Simulation summary

Calculations on ordered Hg0.5Zn0.5Se(11-20) surface (P3m1) (8.5-Å-thick slab) with DFT-LDA yield an EA of 4.81 eV. Calculations on a two-dimensional structure of Sb2SSeTe (R3m) (2 layers thick) with r²SCAN+D3(BJ) (remark: doubtful) yield an EA of 4.44 eV. Calculations on anti-CdCl2-type Cs2O(11-20) surface (R-3m) (6.2-Å-thick slab) with DFT-LDA yield an EA of 1.95 eV. Experiment gives Cs2O (R-3m) an electron affinity of 0.6 eV (approximate). With HSE06@PBE, we obtain for tetragonal HfO2(100) surface (5.4-Å-thick slab) an EA of 1.72 eV. As measured, HfO2 (phase not stated) has an electron affinity of 2.7 eV. With HSE, we obtain for NaCl-type SnSe(001) surface (8.9-Å-thick slab) an EA of 3.64 eV. Measurements on SnSe (orthorhombic (GeS-type, Pnma)) find an electron affinity of 4.03 eV ((100) face, photoemission plus optical absorption). Calculations on the (111) surface of fluorite-type SrCl2 (Fm-3m) (12.0 Å film) with GGA-PBEsol yield an EA of 1.98 eV. With PBE+D3(BJ), we obtain for In3PAs2(11-20) surface (P3m1) (6.4-Å-thick slab) an EA of 4.41 eV. Calculations on zinc-blende CdS(110) surface (F-43m) (4.2-Å-thick slab) with GGA-PBEsol yield an EA of 3.87 eV. As measured, CdS (P63mc) has an electron affinity of 4.5 eV (approximate value). Calculations on a two-dimensional structure of ordered Sb2Se1.5Te1.5 with PBE0@PBE yield an EA of 4.39 eV. With PBE+D3(BJ), we obtain for a sheet of BiSbSe3 (R3m) (1 layer) (remark: doubtful) an EA of 4.95 eV. Calculations on a sheet of Zn2PI (R3m) (1 layer) with HSE06@PBE (remark: doubtful) yield an EA of 2.91 eV. With HSE06@PBE, we obtain for diamond cubic Si(001) surface (slab thickness 12.2 Å, H-passivated) an EA of 3.59 eV. Calculations on a two-dimensional structure of magnesium titanium oxide MgTiO3 with GGA-PBEsol yield an EA of 1.65 eV. Calculations on the (010) surface plane of baddeleyite (ZrO2) (10.5-Å-thick slab) with HSE06@PBE yield an EA of 1.34 eV. In the lab, ZrO2 (phase not stated) shows an electron affinity of 2.07 eV. Calculations on the (110) surface of SnGe (F-43m) (4.3 Å film, hydrogen-capped) with GGA-PBEsol yield an EA of 3.39 eV. With GGA-PBE, we obtain for a two-dimensional structure of α-PbO (4 layers thick) an EA of 2.60 eV. With GGA-PBE, we obtain for the (001) surface plane of wulfenite (PbMoO4) (12.0-Å-thick slab) an EA of 4.44 eV. With GGA-PBE, we obtain for the (11-20) surface of RbO3Cl (R3m) (9.1 Å film) an EA of 1.15 eV. Calculations on Pb substituting for Ge in a sheet of GeS (1 in 16) with r²SCAN+rVV10 (remark: doubtful) yield an EA of 3.35 eV. Calculations on GaAlPSb(11-20) surface (P3m1) (12.3-Å-thick slab) with SCAN yield an EA of 3.98 eV. Calculations on CsCl-type CsI(110) surface (Pm-3m) (12.7-Å-thick slab) with GGA-PBEsol yield an EA of 1.50 eV. Measurements on CsI (Pm-3m) find an electron affinity of 0.1 eV. With r²SCAN+rVV10, we obtain for corundum-type In2O3(0001) surface (7.4-Å-thick slab) an EA of 4.70 eV. In experiments on In2O3 (Ia-3), the electron affinity is 4.45 eV. With r²SCAN+rVV10, we obtain for a two-dimensional structure of scandium telluride Sc2Te3 (R-3m) (3 layers thick) an EA of 4.95 eV. With DFT-LDA, we obtain for a neutral S-on-Se antisite in a sheet of Ga2SeS (48-atom cell) an EA of 4.07 eV. Calculations on β-GaAlO3(001) surface (11.1-Å-thick slab) with HSE06@PBE yield an EA of 4.33 eV. Calculations on a two-dimensional structure of AlPN2 (C2/m) (2 layers thick) with PBE0@PBE yield an EA of 3.38 eV. With SCAN, we obtain for a film with its surfaces parallel to the (010) planes of SiO2 (~9 Å thick, outermost O replaced by Se) an EA of 4.93 eV. Calculations on the (100) surface plane of indium aluminum arsenide In2AlAs3 (I-4m2) (6.3-Å-thick slab) with GGA-PBEsol yield an EA of 4.76 eV. Calculations on a two-dimensional structure of indium sulfide In2S3 (R-3m) (3 layers thick) with r²SCAN+D4 yield an EA of 5.86 eV. With LAK, we obtain for a film with its surfaces parallel to the (11-20) planes of BeSiP2 (around 11 Å in thickness, indices relative to the ordered structure's axes) an EA of 5.05 eV. Calculations on a film with its surfaces parallel to the (110) planes of gallium phosphide GaP (~12 Å thick, outermost P replaced by As) with GGA-PBEsol yield an EA of 4.08 eV. With WC, we obtain for AlBN2(11-20) surface (P3m1) (7.1-Å-thick slab) an EA of 2.49 eV.